Simulation summary

formula	space group	system	theory	remark	theoretical band gap [eV]	observed
FeNi	P2/m	sheared by +2.25% between the [100] and [010] axes	DFT-PBE	-	0.00	-
Ti2CaSrO6	P4mm	+1.2% biaxial strain parallel to (001)	PW91	-	1.83	-
antimonselite (Sb2Se3)	-	-	PBE+D3(BJ)	-	0.77	band gap 1.2 eV (300 K)
Na2PdC2	P-3m1	-	HSE06@PBE	-	1.65	smallest direct gap 2.09 eV (powder, diffuse reflectance)
PtRb2S2	Immm	+3% biaxial strain parallel to (001), zero out-of-plane strain	optB88-vdW	-	1.08	-
Nb2PdS6	-	sheet	rev-vdW-DF2	-	0.00	-
B2 IrAl	Pm-3m	at 2 GPa	DFT (LDA)	-	0.00	-
beta-SnSe	Cmcm	under uniaxial strain of +1.6% in the [001] direction, other dimensions fixed	DFT (LDA)	doubtful	0.36	unstrained SnSe (orthorhombic GeS type, Pnma): band gap 0.9 eV
α-TiNBr	-	-	HSEsol	-	1.48	-
GaMgSe2I	P2/m	-	B3LYP	-	1.56	-
HfO2	P42/nmc	-1% biaxial strain parallel to (001)	DFT-PBEsol	-	4.56	unstrained HfO2 (phase not stated): band gap 5.8 eV (approximate value)
GaLuO3	P3m1	-3.6% biaxial strain parallel to (0001)	GW (G0W0@PBE)	doubtful	0.35	-